Compound	Symmetry	Case	Theory	Remark	Result	experiment
SnFe5	P-3m1	-	PBEsol	-	lowest zone-center optical phonon frequency (negative if imaginary) 149.0 cm^-1	-
LaZn2Si2	P4/mmm	-	r2SCAN	-	crystal density 5.772 g/cm^3; mean nearest-neighbour (NN) spacing 2.603 Å; lattice constant a 4.141 Å; c lattice constant 5.465 Å; average nearest-neighbor distance at the 8-coordinate Zn site 2.762 Å	-
V2CGe MAX phase	-	+2.25% [1-100]/[11-20] shear strain	PBEsol	-	electronic density of states near the Fermi level (within about 0.2 eV) 0.652 states/eV per atom; strain energy per atom 1.820 meV per atom; tangential stress 2.195 GPa	-
Tl2LaAcSe2S2	P2/m	+1.5% [010]/[100] shear strain	r2SCAN+SOC	-	strain energy per atom 0.545 meV per atom; tangential stress 0.365 GPa	-
Al2Hf	P6/mmm	-	r2SCAN	-	ΔEf -0.39 eV per atom	-
Cu3Cd	Pm-3m	on the lattice of Au3Cd	HSE06	-	electronic density of states near the Fermi level (within about 0.2 eV) 0.309 states/eV per atom	-
Pd3Pt3Ge2Si	Amm2	-	PBEsol	-	computed bandgap 0.00 eV	-
Cs2SnSe3	Cmcm	-	HSE06	-	computed bandgap 1.38 eV	-
In2Au2Ba	I4/mmm	-	HSE06	-	computed bandgap 0.00 eV	-
RuTaNbC	P-6m2	-	SCAN+rVV10	-	ΔEf -0.43 eV per atom	-
ordered Ga0.5Sc0.5N	C2/m	-	BEEF-vdW	-	V/N 10.9 Å^3/atom	-
Rb3OI	Pm-3m	-	PBEsol	-	crystal density 3.910 g/cm^3; mean nearest-neighbour (NN) spacing 2.997 Å; lattice constant a 5.535 Å; average nearest-neighbor distance at the 2-coordinate Rb site 2.768 Å	-
GaZnCo6Si4	P6/mmm	-	PBEsol	-	second-order elastic constant C13 110.9 GPa; second-order elastic constant C33 355.0 GPa; second-order elastic constant C44 103.4 GPa; maximum local spin moment 0.390 μ_B; ν (Hill average) 0.263; isotropic aggregate VP 7.055 km/s	-
ordered Ge0.25Sn0.75	Cmme	-	PBEsol	-	ΔEf 0.12 eV per atom	-
Zr8AgAuIn2	C2/m	-	r2SCAN	-	V/N 21.7 Å^3/atom	-
YCu4Al	F-43m	-	r2SCAN	-	electronic density of states near the Fermi level (within about 0.2 eV) 0.112 states/eV per atom	-
TaGeSi	Cmmm	-	r2SCAN	-	computed bandgap 0.00 eV	TaGeSi (phase not stated): band gap = 0 eV (metallic, no gap)
Cu3Si	P63/mmc	-	r2SCAN+SOC	-	V/N 11.7 Å^3/atom	-
AlYN2	P3m1	-	PBEsol	without LO-TO splitting	highest-frequency Γ mode without LO–TO splitting 707 cm^-1	-
Au2KRbSeS	Amm2	(001) biaxial strain, ε = +0.5%	r2SCAN	-	static dielectric constant 8.7	-
cupric selenite (CuSeO3)	P-1	lattice fixed to that of AgSeO3	BEEF-vdW	doubtful: it relaxed to a cell whose proportions differ from the given one's by over 8%	maximum local spin moment 0.539 μ_B	CuSeO3 (P21/c): ordered moment = 0.73 μB (for Cu, the larger of two copper sites' moments, at 1.5 K, by neutron diffraction, on a powder and a single crystal)
ZnCo3	P4/mmm	-	HSE06	-	lowest zone-center optical phonon frequency (negative if imaginary) 132.9 cm^-1	-
InSnNi	Imma	-	HSE06	doubtful: it includes the strain energy of another functional's geometry	ΔEf -0.08 eV per atom	-
CdBa2SeO6	Fm-3m	-	PET-OMAD-S (machine-learned potential)	-	V/N 13.5 Å^3/atom	-